Calculations on LuTaS2Se2 in Pm with DFT (LDA) (remark: doubtful: it includes the strain energy of another functional's geometry) yield a formation energy of -1.28 eV/atom.
Calculations on NbSeSBr2 in Cm with PBE+D3(BJ) yield a formation energy of -0.95 eV/atom.
With PET-OMat-S (machine-learned potential), we obtain for NbCoSn in F$\bar{4}$3m, No. 216 a formation energy of -0.31 eV/atom.
With DFT (LDA), we obtain for Zn$_6$P$_3$Br$_2$Cl in P31m, No. 157 a formation energy of -0.45 eV/atom.
Calculations on ordered Zn$_{0.1}$Cd$_{0.1}$Hg$_{0.8}$S in C222, No. 21 with DFT-PBE yield a formation energy of -0.24 eV/atom.
Calculations on Al5GaN4As2 in P31m with DFT-PBEsol yield a formation energy of -0.72 eV/atom.
With DFT (LDA), we obtain for alpha-cristobalite silica (remark: doubtful: it includes the strain energy of another functional's geometry) a formation energy of -3.12 eV/atom. Experimentally, it has a formation enthalpy of -906 kJ/mol (α-cristobalite, 298 K).
With SevenNet-l3i5 (machine-learned potential), we obtain for a two-dimensional crystal of ordered NiS$_{0.5}$Se$_{0.5}$ in P4mm, No. 99 (1L) (remark: doubtful: it includes the strain energy of another functional's geometry) a formation energy of -0.28 eV/atom.
With DFT-PBEsol, we obtain for NiAs-type aluminum arsenide a formation energy of -0.26 eV/atom. Measurements on AlAs (F-43m) find a formation enthalpy of -27.8 kcal/mol (298 K).
Calculations on Si$_4$Ge$_2$CSn in Cm, No. 8 with MACE-MPA-0 (machine-learned potential) yield a formation energy of 0.26 eV/atom.
Calculations on ordered Ge$_{0.5}$Si$_{0.5}$O$_2$ in C222$_1$, No. 20 with revTPSS (remark: doubtful: it includes the strain energy of another functional's geometry) yield a formation energy of -2.16 eV/atom.
With DFT-PBE, we obtain for iridium oxide in P4$_2$/mnm, No. 136 a formation energy of -0.80 eV/atom. In experiments on it, the formation enthalpy is -250 kJ/mol.
Calculations on ordered In$_{0.4}$Al$_{0.6}$As in R3m, No. 160 with DFT-PBEsol yield a formation energy of -0.32 eV/atom.
Calculations on Ti2AlGaO6 in R3 with LAK (remark: doubtful: it includes the strain energy of another functional's geometry) yield a formation energy of -2.86 eV/atom.
Calculations on Bi$_3$SbTe$_6$ in Pm, No. 6 with DFT (LDA) (remark: doubtful: it includes the strain energy of another functional's geometry) yield a formation energy of -0.19 eV/atom.
Calculations on C$_2$Si in P3m1, No. 156 with DFT-PBEsol yield a formation energy of 0.26 eV/atom.
With rev-vdW-DF2, we obtain for a sheet of MoPI in P63mc (1 layer) a formation energy of 0.06 eV/atom.
Calculations on a two-dimensional crystal of TaWS$_4$ in Pmma, No. 51 (1L) with optB88-vdW (remark: doubtful: it includes the strain energy of another functional's geometry) yield a formation energy of -1.08 eV/atom.
With DFT-PBEsol, we obtain for PtCu2 in I4/mmm a formation energy of -0.11 eV/atom.
With PBE+D3, we obtain for ordered Ge$_{0.875}$Si$_{0.125}$ in C2/m, No. 12 (remark: doubtful: it includes the strain energy of another functional's geometry) a formation energy of 0.02 eV/atom.
Calculations on Au$_4$O$_3$S$_3$ in C2, No. 5 with DFT (LDA) (remark: doubtful) yield a formation energy of -0.21 eV/atom.
With DFT-PBEsol, we obtain for C14 Mg$_2$Y a formation energy of -0.08 eV/atom. Experimentally, it has a formation enthalpy of -36.01 kJ/mol (calorimetry).
With AM05, we obtain for InGa2Al2SbAs4 in Cm (remark: doubtful: it includes the strain energy of another functional's geometry) a formation energy of -0.26 eV/atom.
With DFT-PBEsol, we obtain for Na$_2$Be$_2$O$_3$ in P2$_1$/c, No. 14 a formation energy of -2.16 eV/atom.